Simulation summary

When Ag₄HfSc₅ in P4/mmm, #123 is calculated with r²SCAN, the electronic density of states near the Fermi level (within about 0.4 eV) is 0.953 states/eV per atom.

When the (110) surface of PdTl2Cl6 in Fm-3m (13.7 Å film) is calculated with HSE, the E_vac − E_CBM is 5.65 eV.

We ran GGA-PBEsol on Ta₄V₃ in C2/m, #12 and found that its electronic density of states near the Fermi level (within about 0.4 eV) is 1.498 states/eV per atom.

We ran LDA on a 2D form of Ga₂InTe₃ and found that its theoretical max. energy gap near EF is 1.371 eV and its theoretical electronic gap between occupied and empty levels is 1.371 eV.

When a neutral Se-site vacancy (VSe) (site 6 of 7) in CdSe₇Zn₆ in R3m, #160 (42-site supercell) is calculated with GGA-PBEsol, the theoretical max. energy gap near EF is 1.071 eV and the theoretical electronic gap between occupied and empty levels is 1.071 eV.

When a (100) slab of BiFO₂Pb in P2₁/m, #11 (12.3 Å slab) is calculated with r²SCAN+rVV10, the ionization potential is 5.55 eV.

We ran HSE on a neutral Pd-site vacancy (VPd) (9-fold site) in Pd₃Se in P1, #1 (32-atom host supercell, Se-rich regime) (remark: doubtful: it includes the strain energy of another functional's geometry) and found that its ΔEf is 0.62 eV.

We ran GGA-PBEsol on Al₃NiY in Pnma, #62 and found that its ΔHf is -0.62 eV/atom. Experiment gives it a formation enthalpy of -299 kJ/mol (high-temperature direct synthesis calorimetry).

We ran HSE on Mn incorporated on the Ti sublattice (MnTi) (6-fold site) in NiTi₂ in Fd3̄m, #227 (substitution level 1/16) (remark: doubtful: the cell isn't fully relaxed) and found that its electronic density of states near the Fermi level (within about 0.4 eV) is 0.631 states/eV per atom, its spin polarization ratio near the Fermi energy is 8.24 %, its total magnetic moment per cell is 3.096 μB and its max. atomic spin moment ms is 3.958 μB.

When a (100) slab of HfNb₂Si₂ in P4/mbm, #127 (6.8 Å slab) is calculated with r²SCAN, the specific surface energy is 2.76 J/m2.

We ran GGA-PBEsol on Nb₈TaTi₂ in C2/m, #12 (remark: without LO-TO splitting) and found that its top zone-centre optical mode is 213 cm^-1.

When a (112̄0) slab of Cd₃Mg₂Se₃Te₂ in R3m, #160 (4.4 Å slab) is calculated with GGA-PBEsol, the ionization potential is 5.79 eV.

We ran GGA-PBEsol on C₆Si₅Sn in Cm, #8 and found that its theoretical max. energy gap near EF is 1.857 eV and its theoretical electronic gap between occupied and empty levels is 1.857 eV.

We ran GGA-PBEsol on Cd₃Mg₂Se₂Te₃ in I4̄m2, #119 and found that its cell volume per atom is 31.3 Å³/atom.

When Sc incorporated on the Ti sublattice (ScTi) in C₅Hf₄Ti in I4/m, #87 (substitution level 1/4) is calculated with r²SCAN, the lattice parameter a is 7.271 Å, the unit-cell parameter c is 4.603 Å, the average distance from the dopant site to its 6 nearest neighbors is 2.339 Å and the per-atom volume change ΔV/V0 is 0.893 %.

We ran r²SCAN on Al₄AsPSb₂ in P2/m, #10 and found that its cell volume per atom is 20.1 Å³/atom.